Simulation summary

orthorhombic WMoN2 (tungsten molybdenum nitride) (space group Pmn21); GGA-PBEsol; formation enthalpy: -0.53 eV atom⁻¹
tetragonal LiNaI6O16 (space group P-4); SevenNet-0 (machine-learned potential); modulus of rigidity (Hill average): 6.54 GPa; Hill Young's modulus E_H: 17.68 GPa; stiffness matrix element C11: 25.51 GPa; stiffness matrix element C12: 20.58 GPa; stiffness matrix element C13: 12.53 GPa; stiffness matrix element C33: 35.75 GPa
monoclinic GaVTe4 (gallium vanadium telluride) (space group P2/m), neutral Vac(Te) (next to 2 Ga and 1 V), simulation box of 24 atoms; PBE+D3(BJ); average nearest-neighbor outward relaxation at the defect site: 0.056 Å; largest displacement of a host atom: 0.245 Å
orthorhombic TiTaSi4 (titanium tantalum silicide) (space group Amm2), (010) surface, 5.3 Å thick film; GGA-PBE (remark: doubtful: it includes the strain energy of another functional's geometry); surface energy per unit area: 1.93 J m⁻²
FeCo2 (space group P-6m2), (11-20) surface, 3.7 Å film; r²SCAN; D(E) averaged from about 0.2 eV below to about 0.2 eV above E_F: 0.702 states/eV per atom; spin polarization near E_F: -67.51 %; maximum spin magnetic moment on a single atom: 3.083 μ_B
rhombohedral CoNiSi4 (cobalt nickel silicide) (space group R-3m), (11-20) surface, 5.7 Å thick film; GGA-PBE; work function: 4.85 eV
cubic Co (space group Fm-3m), (111) surface, 18.0 Å thick film; DFT-LDA; D(E) averaged from about 0.2 eV below to about 0.2 eV above E_F: 1.122 states/eV per atom; spin polarization near E_F: -68.37 %; maximum spin magnetic moment on a single atom: 1.684 μ_B
monoclinic BaTeO3 (space group P21/m), (001) surface, 13.5 Å thick film; HSE06@PBE; calculated energy band gap: 3.88 eV; vs lab value: bulk BaTeO3 (P21/m): band gap = 3.7 eV (powder, diffuse reflectance)
SbPO4, sheet; r²SCAN; E_vac − E_CBM: 1.96 eV
orthorhombic Sc3CoC4 (scandium cobalt carbide) (space group Immm), (100) surface, 3.4 Å thick film; DFT-LDA (remark: doubtful: it includes the strain energy of another functional's geometry); surface energy per unit area: 2.21 J m⁻²
SiP, sheet; GGA-PBEsol; lattice parameter along the a axis: 3.506 Å; cell length b: 20.34 Å; thickness excluding van der Waals radii: 4.753 Å
orthorhombic Hf2CN (space group Pmmn), (010) surface, 6.9 Å thick film; GGA-PBE; average nearest-neighbour interatomic distance: 2.236 Å; geometric slab thickness excluding atomic radii: 4.693 Å; closest atom–atom distance: 2.166 Å